We ran PBE+D3(BJ) on SnHfS$_{4}$ in No. 10 (-1.5% biaxial strain in the (100) plane) (remark: doubtful: the gap is so narrow that the bands may be crossed or inverted) and found that its computed smallest direct gap is 0.953 eV. When InPdAu in No. 216 is calculated with DFT (r2SCAN), the density of states within about 0.2 eV of the Fermi level is 0.412 states/eV per atom and the mean Fermi velocity is 10.14 10⁵ m/s. When NiTeSe in No. 156 is calculated with DFT-LDA, the density of states within about 0.2 eV of the Fermi level is 0.484 states/eV per atom and the mean Fermi velocity is 5.707 10⁵ m/s. When VTiCN in No. 160 is calculated with PET-MAD-S 1.6 (machine-learned potential), the formation energy is -1.2 eV/atom. We ran optB88-vdW on Cu$_{6}$Pt in No. 166 (-3% biaxial strain in the (0001) plane) and found that its density of states within about 0.2 eV of the Fermi level is 0.306 states/eV per atom. When TiHfSi$_{2}$ in No. 65 (at 10 GPa) is calculated with DFT (PBEsol) (remark: doubtful), the mean Fermi velocity is 4.570 10⁵ m/s. When boron subphosphide in No. 166 (+0.5% uniaxial strain along [0001]) is calculated with DFT (PBE), the lowest optical phonon at the zone centre (negative if imaginary) is 328.5 cm⁻¹, the mean electronic relative permittivity is 7.540, the long-wavelength refractive index (mean over directions) is 2.746 and the birefringence (extraordinary less ordinary index) is 0.001. As measured, unstrained B6P (R-3m) has a refractive index of 2.8 (at 589 nm, in the basal plane, 300 K). We ran DFT (PBE) on zinc-blende AlAs in F-43m (-2.4% uniaxial strain along [001]) and found that its volume is 23 Å³/atom. Measurements on unstrained AlAs (F-43m) find a volume of 22.67 Å³/atom (diffraction). When Cd$_{16}$Fe$_{7}$Ti$_{6}$ in No. 225 is calculated with DFT (PBE), the formation energy is 0.2 eV/atom. We ran SevenNet-0 (machine-learned potential) on InGaAl2O6 in Cm (-3% biaxial strain in the (010) plane) and found that its energy relative to the unstrained cell is 18.24 meV/atom and its mean in-plane stress, positive in tension is -8.775 GPa. When In$_{7}$Ni$_{4}$Sb in No. 160 (+2.4% biaxial strain in the (0001) plane) is calculated with SCAN, the density of states within about 0.4 eV of the Fermi level is 0.452 states/eV per atom. We ran DFT (PBEsol) on a sheet of SnVS4 and found that its density of states within about 0.2 eV of the Fermi level is 0.425 states/eV per atom, its spin polarisation near the Fermi level is 50.14 % and its largest spin moment on one atom is 0.623 μB. When KCsBr$_{2}$ in No. 164 is calculated with DFT (r2SCAN) (remark: without LO-TO splitting), the highest zone-center phonon is 126 cm-1. We ran AM05 on CrMo$_{2}$N$_{3}$ in No. 36 (+2.4% biaxial strain in the (001) plane, other dimensions held) and found that its density of states within about 0.4 eV of the Fermi level is 0.670 states/eV per atom. When RuWO$_{4}$ in No. 65 (-1.2% biaxial strain in the (001) plane) is calculated with PET-MAD-S 1.6 (machine-learned potential), the volume is 11 Å³/atom. We ran DFT-LDA on SnTiZr$_{2}$S$_{8}$ in No. 10 (+1.5% uniaxial strain along [100]) and found that its volume is 20 Å³/atom. We ran PET-OMAD-S (machine-learned potential) on Cu$_{3}$Rh in No. 65 (+1.5% biaxial strain in the (001) plane) and found that its lowest optical phonon at the zone centre (negative if imaginary) is 81.27 cm⁻¹. When Ni$_{2}$CaP$_{2}$ in No. 139 is calculated with DFT (PBEsol), the volume is 14 Å³/atom. We ran DFT (PBEsol) on PbSe in Fm-3m (on the lattice of PbS) and found that its bulk modulus is 82 GPa. In the lab, unstrained PbSe (Fm-3m) shows a bulk modulus of 54.1 GPa. We ran DFT (r2SCAN) on Sn$_{2}$Si$_{5}$Ge in No. 156 (-0.5% uniaxial strain along [11-20]) and found that its volume is 24 Å³/atom. When Nb$_{2}$BiGe$_{2}$Sb in No. 99 (-1.6% biaxial strain in the (100) plane) is calculated with DFT (PBEsol), the lattice constant c is 8.150 Å, the density is 9.689 g/cm³, the mean distance to the nearest neighbour is 2.740 Å, the shortest distance from Ge to its first shell of neighbours is 2.639 Å, the longest distance from Ge to its first shell of neighbours is 2.729 Å and the strain normal to the (100) plane is 1.274 %. When AuPdLa$_{2}$Si$_{4}$ in No. 38 is calculated with WC (remark: doubtful: it includes the strain energy of another functional's geometry), the formation energy is -0.6 eV/atom. We ran MACE-MPA-0 (machine-learned potential) on Sn$_{2}$Cu$_{3}$Ag$_{3}$ in No. 6 (-2% biaxial strain in the (100) plane) and found that its volume is 17 Å³/atom. We ran PBE+U on WCr$_{6}$Ba$_{4}$O$_{16}$ in No. 42 and found that its largest spin moment on one atom is 2.850 μB.